SevenNet-l3i5+D3(BJ) (machine-learned potential) gives Al2LuLaO6 (P4/mmm) (remark: without LO-TO splitting) a highest optical phonon frequency at Γ of 847 cm⁻¹. GGA-PBEsol predicts that HfTaW4 (F-43m) (remark: doubtful: it includes the strain energy of another functional's geometry) has an E_f of -0.05 eV atom⁻¹. GGA-PBEsol gives FeCrB8 (P2/m) an E_f of -0.29 eV atom⁻¹. GGA-PBEsol gives PtPdGeSi (Pm) (+1% biaxial strain in the (001) plane) a mean density of states in a window of roughly ±0.2 eV centred on E_F of 0.239 states/eV per atom, an energy difference ΔE with respect to the unstrained lattice of 2.132 meV/atom and an average in-plane stress (tensile positive) of 2.270 GPa. optB88-vdW gives SiO2 (Pna21) (+0.8% uniaxial strain along [001]) a calculated electronic band gap of 5.91 eV. Experiment gives unstrained SiO2 (phase not stated) a band gap of 9.0 eV (indirect). GGA-PBEsol predicts that Ru4GeSi3 (Pm) has a mean atomic volume of 13.6 A^3/atom. GGA-PBE gives MnMgOSe (Pm) (on the lattice of MgMnOS) a mean nearest-neighbour distance of 2.212 Å and an avg. NN distance at the Se site (6 neighbors) of 2.578 Å. PET-OMAD-S (machine-learned potential) gives YLaS3 (P3m1) (+2.4% uniaxial strain along [0001]) an energy difference ΔE with respect to the unstrained lattice of 1.980 meV/atom and a uniaxial tensile stress (negative in compression) of 1.055 GPa. revPBE predicts that RuSi2 (Fm-3m) has a mean density of states in a window of roughly ±0.2 eV centred on E_F of 0.789 states/eV per atom. GGA-PBE predicts that MgZrF6 (Fm-3m) (at 5 GPa) has a mean atomic volume of 15.4 A^3/atom. GGA-PBE gives Ni5Fe2 (C2/m) (+4.5% biaxial strain in the (001) plane) a mean density of states in a window of roughly ±0.2 eV centred on E_F of 1.084 states/eV per atom, a spin polarisation in the vicinity of the Fermi level of -69.37 % and a maximum spin magnetic moment on a single atom of 2.817 μB. DFT-LDA gives Ni3PtSi4 (Pm) a mean density of states in a window of roughly ±0.2 eV centred on E_F of 0.285 states/eV per atom. LDA (VWN) gives GeSi5C5Sn (R3) a calculated electronic band gap of 1.52 eV. MACE-MPA-0 (machine-learned potential) gives epsilon-NbN (started as P63/mmc (form 1)) a mean atomic volume of 10.9 A^3/atom. In the lab, NbN (Fm-3m) shows a volume of 10.50 Å³/atom (diffraction). PW91 predicts that Zr2SrBaO6 (Amm2) has a m_e* of 0.58 m0. GGA-PBEsol predicts that MnCs4As2Cl12 (R-3m) (+1.5% uniaxial strain along [1-100], other dimensions held) has a net magnetic moment μ of 0.26 Bohr magnetons per atom. PBE+U gives V2Nb4Rb2O13 (C2/m) a calculated E_g sampled on the k-grid (possibly larger than the full-zone gap, set to 0 when less than 0.1 eV) of 0.20 eV. SevenNet-l3i5 (machine-learned potential) gives BaCO3 (R32) an E − E(Pnma) of 50.80 meV/atom. DFT-LDA predicts that GeSb2Te4 (R-3m) (-2.25% uniaxial strain along [1-100], other dimensions held) has a mean density of states in a window of roughly ±0.2 eV centred on E_F of 0.344 states/eV per atom, an energy difference ΔE with respect to the unstrained lattice of 4.154 meV/atom and a uniaxial tensile stress (negative in compression) of -2.025 GPa. GGA-PBE gives YSc2N3 (Cmcm) (-2.25% uniaxial strain along [010], other dimensions held) a mean nearest-neighbour distance of 2.139 Å, a smallest first-neighbour distance of nitrogen of 2.097 Å and a maximum first-shell bond length around nitrogen of 2.344 Å. PBEsol+D3(BJ) gives SrSnO3 (Imma) an E_f of -2.44 eV atom⁻¹. PET-OMAD-S (machine-learned potential) gives GaCaGeH (P3m1) (+2% biaxial strain in the (0001) plane, other dimensions held) an energy difference ΔE with respect to the unstrained lattice of 7.005 meV/atom and an average in-plane stress (tensile positive) of 3.124 GPa. r2SCAN meta-GGA gives LuScF6 (P2/m) (on the lattice of YLuF6) (remark: without LO-TO splitting) a highest optical phonon frequency at Γ of 472 cm⁻¹. GGA-PBE gives Al6TaNb (C2/m) (-2% biaxial strain in the (001) plane) a unit-cell parameter a of 9.239 Å, a lattice parameter b of 3.779 Å, a unit cell dimension c of 7.769 Å, a crystallographic density D_x of 5.819 g/cm3, a mean nearest-neighbour distance of 2.706 Å and a smallest first-neighbour distance of aluminum of 2.702 Å.